* VNO2F6 [Cmmm]: HSE06+D3(BJ) computed direct band gap 5.230 eV, G_Hill 9.55 GPa, VRH Young's modulus 23.91 GPa, VRH Poisson's ratio 0.252
* Ti3Cd [P63/mmc]: r²SCAN calculated density 5.978 g/cm3, average distance from each atom to its closest neighbor 2.915 Å, unit-cell parameter a 5.841 Å, cell parameter along the c axis 4.814 Å, ⟨d_NN⟩ (Cd site, 12-fold coordination) 2.931 Å
* BiI2O2Y [P4mm, No. 99], +3% biaxial strain in the (001) plane: LDA elastic strain energy 16.99 meV/atom, average in-plane stress (tensile positive) 3.872 GPa
* Ag2AuC6LiNa2 [C2, No. 5]: r²SCAN calculated density 3.802 g/cm3, average distance from each atom to its closest neighbor 1.742 Å, unit-cell parameter a 11.25 Å, lattice constant b 7.192 Å, cell parameter along the c axis 6.727 Å, conventional unit cell angle β 120.4 °
* InPbSb [P3m1, No. 156]: HSE06 atomic volume 31.2 A^3/atom
* InAl2GaAs2Sb2 [Pm], -1.5% biaxial strain in the (010) plane: PET-OMAD-S (machine-learned potential) atomic volume 26.6 A^3/atom
* N3Sc4 [I4/mmm, No. 139]: r²SCAN density of states within about 0.2 eV of the Fermi energy 0.341 states/eV per atom
* La2NbAsO8 [I-4m2], +2% biaxial strain in the (100) plane: MACE-MPA-0 (machine-learned potential) atomic volume 16.7 A^3/atom
* Ca2CuO3 [Immm], -3% uniaxial strain along [100]: HSE06 computed energy gap 0.00 eV [experiment: unstrained Ca2CuO3 (Immm): band gap = 1.7 eV (electron spectroscopy)]
* P2SeTeZr2 [Imm2, No. 44]: PBEsol atomic volume 19.8 A^3/atom
* Lu3O4ScTe3 [Amm2, No. 38]: PBEsol min. optical phonon freq. at Γ (imag. as negative) 18.54 cm^-1
* Hf4Sn2TiZr [I4/mmm, No. 139]: PBEsol transverse sound velocity v_t of the polycrystalline aggregate 2.049 km s⁻¹, Debye temperature from elastic constants 249.8 K
* Sc4Se5S [Fdd2]: PBEsol average distance from Se to its 4 nearest neighbors 2.678 Å
* CrCuTe4 [P2/m, No. 10], +1.5% biaxial strain in the (100) plane: r²SCAN longest Cu bond length in the first coordination shell 2.582 Å, out-of-plane strain ε_⊥ for the (100) orientation -0.827 %
* AuBeLiZr [F-43m, No. 216]: PBEsol B_0 120 GPa
* H6IrLiSr [F-43m, No. 216]: LDA B_0 49 GPa
* CdCl6RbY [P312, No. 149]: HSE06 atomic volume 33.6 A^3/atom
* CdGaSSb [R3m, No. 160]: PBEsol G_Hill 24.78 GPa, VRH Young's modulus 64.75 GPa, elastic tensor component C11 95.48 GPa, elastic tensor component C12 37.66 GPa, elastic tensor component C13 32.73 GPa, elastic tensor component C33 105.5 GPa
* MgSe3TeZn3 [Pm, No. 6]: r²SCAN (remark: doubtful) m_h* (harmonic average over directions) 0.494 m0
* MoO5Si [C2/c, No. 15]: r²SCAN m_h* (harmonic average over directions) 3.577 m0, highest Γ-point phonon frequency of the simulation cell 1071 cm^-1
* MoSi [P4/nmm, No. 129]: PBEsol resistivity–mean free path product in the basal plane 16.69 10⁻¹⁶ Ω m², c-axis resistivity–mean free path product 21.24 10⁻¹⁶ Ω m²
* Fr2MoOI5 [I4mm], -4.5% uniaxial strain along [110]: MN15-L (remark: not the ground state) largest local spin magnetic moment μ_spin 1.043 μB
* Cu4Se4Ti [I-42m, No. 121], on the lattice of Cu4TiS4: r²SCAN average distance from each atom to its closest neighbor 2.307 Å, ⟨d_NN⟩ (Se site, 5-fold coordination) 2.334 Å
* CaMo2O5 [P21/m, No. 11], -1.5% biaxial strain in the (100) plane: PBEsol (remark: doubtful: it relaxed to a cell whose proportions differ from the given one's by over 8%) min. optical phonon freq. at Γ (imag. as negative) -105.7 cm^-1
* AlNiP [F-43m, No. 216]: r²SCAN computed energy gap 0.00 eV
* Cu4S4Ti [I-42m, No. 121]: r²SCAN enthalpy of formation -0.75 eV/atom
* CoO2Pt delafossite, +3% biaxial strain in the (10-10) plane: PBEsol (remark: without LO-TO splitting) highest phonon wavenumber at q = 0 (without LO–TO splitting) 650 cm^-1 [experiment: unstrained CoO2Pt (delafossite, R-3m): highest zone-centre phonon = 728 cm⁻¹ (A1g, highest of Raman-active modes only, Raman scattering)]
* Re2Se3Te [P-6m2, No. 187]: rVV10 atomic volume 22.8 A^3/atom
* MgCdZn2S3Se [Cm]: PET-OMAD-S (machine-learned potential) G_Hill 22.84 GPa, VRH Young's modulus 61.14 GPa, highest Γ-point phonon frequency of the simulation cell 344.8 cm^-1, mixing enthalpy with respect to Cmm2 Cd2Zn2S3Se and Cmm2 Mg2Zn2S3Se -0.195 meV/atom, VRH Poisson's ratio 0.338, longitudinal sound speed in the polycrystalline material 4.744 km s⁻¹
* NiAs-type SV [P63/mmc, No. 194]: r²SCAN density of states within about 0.2 eV of the Fermi energy 0.759 states/eV per atom, mean magnitude of the group velocity on the Fermi surface 3.566 10⁵ m/s
* BrO4Sb2Sm [P4/mmm, No. 123]: MACE-MPA-0 (machine-learned potential) G_Hill 37.37 GPa, VRH Young's modulus 98.29 GPa, elastic tensor component C11 177.8 GPa, elastic tensor component C12 94.55 GPa, elastic tensor component C13 43.99 GPa, elastic tensor component C33 115.7 GPa
* IrSrZn2 [R3m, No. 160]: HSE06 min. optical phonon freq. at Γ (imag. as negative) 64.27 cm^-1